Calculated properties

Calculations on trigonal LiCu3In2 (P-3m1, #164) with PET-MAD-S 1.6 (machine-learned potential) yield an elastic stiffness coefficient c44 of 22.43 GPa.
Calculations on hexagonal barium germanate (P6_3mc, #186) with rigid-ion Morse (force field) (remark: doubtful) yield an elastic stiffness coefficient c44 of 0.55 GPa and a ν_H of 0.373.
Calculations on hexagonal NbFe6Sn6 (P6/mmm, #191) with SevenNet-0 (machine-learned potential) yield an elastic stiffness coefficient c44 of 0.48 GPa and a ν_H of 0.439.
With PET-OMAD-S (machine-learned potential), we obtain for rhombohedral AgCu5Al2 (R-3m, #166) an elastic stiffness coefficient c44 of 30.45 GPa, a ν_H of 0.400, a v_L (polycrystal) of 4.642 km/s, a transverse elastic wave velocity in the polycrystal of 1.894 km/s and a Debye temperature Θ_D from the average sound velocity of 273.4 K.
With PBE, we obtain for trigonal K2Ge2PSb (P3m1, #156) (remark: doubtful) an elastic stiffness coefficient c44 of 16.17 GPa, a ν_H of 0.360, a v_L (polycrystal) of 3.389 km/s, a transverse elastic wave velocity in the polycrystal of 1.586 km/s and a Debye temperature Θ_D from the average sound velocity of 171.9 K.
With LDA, we obtain for tetragonal niobium arsenide (I4_1md, #109) an elastic stiffness coefficient c44 of 83.94 GPa, a ν_H of 0.281, a v_L (polycrystal) of 6.154 km/s, a transverse elastic wave velocity in the polycrystal of 3.395 km/s and a Debye temperature Θ_D from the average sound velocity of 438.9 K. In experiments on it, the Debye temperature is 450 K (Weyl semimetal phase, single crystal, calorimetric, thermal relaxation calorimetry).
With PET-OMat-S (machine-learned potential), we obtain for CdHgSn2S4 (P3m1) (remark: doubtful: it relaxed to a cell whose proportions differ from the given one's by over 8%) an elastic stiffness coefficient c44 of 7.49 GPa.
Calculations on trigonal GeSi3 (P3m1, #156) with PET-MAD-S 1.6 (machine-learned potential) yield an elastic stiffness coefficient c44 of 44.43 GPa, a ν_H of 0.238, a Vickers hardness (empirical model) of 8.059 GPa, a v_L (polycrystal) of 7.036 km/s, a transverse elastic wave velocity in the polycrystal of 4.126 km/s and a Debye temperature Θ_D from the average sound velocity of 495.4 K.
With PET-OMAD-S (machine-learned potential), we obtain for trigonal InGa3Al2N6 (P3m1, #156) an elastic stiffness coefficient c44 of 77.13 GPa, a ν_H of 0.276, a Vickers hardness (empirical model) of 13.86 GPa, a v_L (polycrystal) of 7.374 km/s, a transverse elastic wave velocity in the polycrystal of 4.103 km/s and a Debye temperature Θ_D from the average sound velocity of 598.8 K.
With PET-OMat-S+D3(BJ) (machine-learned potential), we obtain for HgZnTe2 (R3m) an elastic stiffness coefficient c44 of 14.59 GPa, a ν_H of 0.333, a v_L (polycrystal) of 3.055 km/s, a transverse elastic wave velocity in the polycrystal of 1.530 km/s and a Debye temperature Θ_D from the average sound velocity of 161.7 K.
With PET-OMat-S (machine-learned potential), we obtain for ScMgBiSb (P4/nmm) an elastic stiffness coefficient c44 of 20.10 GPa.
With PET-OMAD-S (machine-learned potential), we obtain for tetragonal GaAl7 (P4/mmm, #123) an elastic stiffness coefficient c44 of 33.84 GPa.
With MACE-MPA-0 (machine-learned potential), we obtain for LaMoGe3 (P63/mmc) an elastic stiffness coefficient c44 of 44.22 GPa, a ν_H of 0.303, a v_L (polycrystal) of 4.920 km/s, a transverse elastic wave velocity in the polycrystal of 2.616 km/s and a Debye temperature Θ_D from the average sound velocity of 320.2 K.
With PBEsol, we obtain for trigonal CdHgSTe (P3m1, #156) (remark: doubtful) an elastic stiffness coefficient c44 of 10.90 GPa, a ν_H of 0.382, a v_L (polycrystal) of 3.107 km/s, a transverse elastic wave velocity in the polycrystal of 1.359 km/s and a Debye temperature Θ_D from the average sound velocity of 147.5 K.
With LDA, we obtain for hexagonal indium nitride an elastic stiffness coefficient c44 of 49.48 GPa, a ν_H of 0.327, a Vickers hardness (empirical model) of 8.528 GPa, a v_L (polycrystal) of 5.600 km/s, a transverse elastic wave velocity in the polycrystal of 2.840 km/s and a Debye temperature Θ_D from the average sound velocity of 381.9 K. When it is measured, the Vickers hardness is 11.2 GPa and the Debye temperature is 660 K (wurtzite, calorimetric, calorimetry). When InN (P63mc) is measured, the C44 is 55 GPa (film, grazing-incidence inelastic x-ray scattering).
Calculations on Cu4Co3Ni (P4/mmm) with EAM (force field) yield an elastic stiffness coefficient c44 of 97.42 GPa.